Benchmark for C5H5AuClNO (P-1)

Volume
- calculated, rVV10: 12.61 Å³/atom
- calculated, r2SCAN+D3(BJ): 12.53 Å³/atom
- calculated, HSE06+D3: 13.03 Å³/atom
- calculated, r2SCAN+rVV10: 12.28 Å³/atom
- expt.: 12.81 Å³/atom (150 K, diffraction)